First-principles data

Calculations on a neutral Ge vacancy (site 6 of 6) in Ge3C (space group P3m1) (32-atom cell) with PBEsol yield a N(E) within ~0.4 eV of EF of 0.176 states/eV per atom. With LDA, we obtain for the (100) surface of B19 TiPt (11.4 Å thin film) a N(E) within ~0.2 eV of EF of 1.021 states/eV per atom. With PBE, we obtain for a N(O) center in anatase TiO2 (space group I41/amd) ((001)-oriented, in-plane biaxial strain of +2.4%, 1 of 20 sites doped) a lattice parameter a of 3.894 Å, a unit-cell edge length c of 9.411 Å, an avg. dopant–NN distance (3 neighbors) of 2.018 Å and a per-atom volume change ΔV/V0 of 0.260 %. With PBEsol, we obtain for MgZn4O5 (space group Imm2) (remark: doubtful) a directionally averaged hole effective mass (harmonic mean) of 0.581 mₑ. Calculations on a V(Al)^{0} center (site 1 of 4) in WPt6Al6 (space group Cm) (26-atom host supercell, chemical potentials taken from the elemental phases) with PBEsol yield a formation energy of 1.88 eV. Calculations on a sheet of WTe2 (space group Pmn21) (1-layer) with PET-OMAD-S (machine-learned potential) (remark: doubtful: it includes the strain energy of another functional's geometry) yield a formation energy of -0.06 eV/atom. Calculations on the (10-10) surface of delta′-NbN (7.7 Å thin film) with PBEsol yield a work function of 3.66 eV. When NbN (phase not stated) is measured, the work function is 3.92 eV. Calculations on the (100) surface of orthorhombic MgGeN2 (space group Pna21) (5.6 Å film) with HSE06@PBE yield a calculated lowest direct bandgap of 2.670 eV. In the lab, MgGeN2 (Pna21) shows a band gap of 4.28 eV (film, optical transmittance). Calculations on fluorite-type SrCl2 (space group Fm-3m) with LAK yield a calculated largest spacing between adjacent energy levels near the Fermi level of 5.918 eV and a calculated HOMO-LUMO gap of 5.918 eV. When it is measured, the band gap is 7.5 eV (Cl K and L2). Calculations on the (10-10) surface of NiFe (space group R-3m) (5.1 Å film) with LDA yield a magnetic moment of 1.76 μB/atom. With PBE+D3(BJ), we obtain for a V(Cd)^{0} center in ordered Cd0.25Zn0.75O (space group P3m1) (periodic cell with 32 atoms) (remark: doubtful: the moment doesn't fit the electron count, so bands are partly filled on this k-mesh) a total magnetic moment per cell of 1.774 Bohr magnetons and a max. atomic spin moment ms of 0.399 Bohr magnetons. Calculations on Hf2Ta3NbN6 (space group P-6m2) with r2SCAN yield a N(E) within ~0.4 eV of EF of 0.262 states/eV per atom. With SevenNet-0 (machine-learned potential), we obtain for NaLiTa2O6 (space group R3) a Voigt–Reuss–Hill shear modulus of 64.66 GPa, a Hill-averaged Young's modulus of 160.4 GPa, an elastic modulus C11 of 187.3 GPa, an elastic modulus C12 of 42.96 GPa, an elastic modulus C13 of 66.32 GPa and an elastic modulus C33 of 207.5 GPa. Calculations on the (11-20) surface of Pb2SnS2Se (space group P3m1) (6.4 Å thin film) with r2SCAN yield an E_vac − E_CBM of 3.84 eV. With r2SCAN+rVV10, we obtain for a V(Hf)^{0} center in HfTa2NbC4 (space group Cmmm) (periodic cell with 32 atoms) a N(E) within ~0.4 eV of EF of 0.254 states/eV per atom. With PBEsol, we obtain for the (100) surface of In3Ga2AlP6 (space group C2) (6.0 Å thin film) a surface formation energy of 0.79 J/m2. Calculations on a V(Ba)^{0} center in BaScO2I (space group Cmcm) (30-atom host supercell, chemical potentials taken from the elemental phases) with PBEsol yield a formation energy of 8.44 eV. Calculations on a V(Se)^{0} center (next to 3 Hf) in HfTiSe2Te2 (space group P3m1) (24-atom host supercell, chemical potentials taken from the elemental phases) with rev-vdW-DF2 (remark: doubtful: it includes the strain energy of another functional's geometry) yield a formation energy of 4.01 eV. With PBE, we obtain for the (010) surface of Fe5Ni (space group Cmmm) (6.0 Å thin film) a magnetic moment of 2.38 μB/atom. Calculations on a V(Rb)^{0} center in RbAuSe (space group Cmcm) (24-atom supercell at +1.6% equibiaxial strain parallel to (100), pure elements as reservoirs) with PBEsol yield a formation energy of 2.74 eV. With PBE+D3(BJ), we obtain for InGaSb2 (space group P3m1) a mean atomic volume of 32.4 A^3/atom. With PBE, we obtain for the (010) surface of AgCuGeSe3 (space group Cm) (6.2 Å film) a surface formation energy of 0.23 J/m2. Calculations on a sheet of Sn2GeSe6 (space group P-31m) (1-layer) with PBEsol+D3 yield an ionization potential (IP) of 5.71 eV. Calculations on Cs3TlPb4Br12 (space group Pm) with AM05 yield a mean atomic volume of 38.2 A^3/atom.